Computed values

We ran PBE+D3 on K$_4$ZnAs$_2$ [R$\bar{3}$m] and found that its average volume per atom is 36.3 Å³/atom. In the lab, K4ZnAs2 (R-3m) shows a volume of 36.67 Å³/atom (293 K, diffraction). We ran DFT (PBEsol) on LiZnN [F-43m] and found that its average volume per atom is 9.6 Å³/atom. In the lab, it shows a volume of 9.67 Å³/atom (diffraction). We ran GFN1-xTB (tight binding) on bcc Nb (at 6 GPa) and found that its average volume per atom is 18.1 Å³/atom. As measured, Nb (Im-3m) at ambient pressure has a volume of 18.56 Å³/atom (diffraction). We ran DFT (PBE) on Na [Im-3m] (started as I-43d) and found that its average volume per atom is 37.8 Å³/atom. In the lab, Na (Im-3m) shows a volume of 39.49 Å³/atom (293 K, diffraction). We ran PET-OMat-S (machine-learned potential) on Li$_8$SeS$_3$ [Pm$\bar{3}$m] and found that its average volume per atom is 16.0 Å³/atom. When LiI [Fm-3m] is calculated with DFT (PBEsol), the average volume per atom is 25.7 Å³/atom. Measurements on LiI (Fm-3m) find a volume of 27.00 Å³/atom (diffraction). When 1T-LiTiS$_2$ (under biaxial strain of -0.8% in the (11$\bar{2}$0) plane) is calculated with DFT (PBE), the average volume per atom is 15.8 Å³/atom. When unstrained LiTiS2 (P-3m1) is measured, the volume is 16.03 Å³/atom (diffraction). When Nb$_3$Al$_5$ [P4/mmm] is calculated with DFT (LDA), the average volume per atom is 15.7 Å³/atom.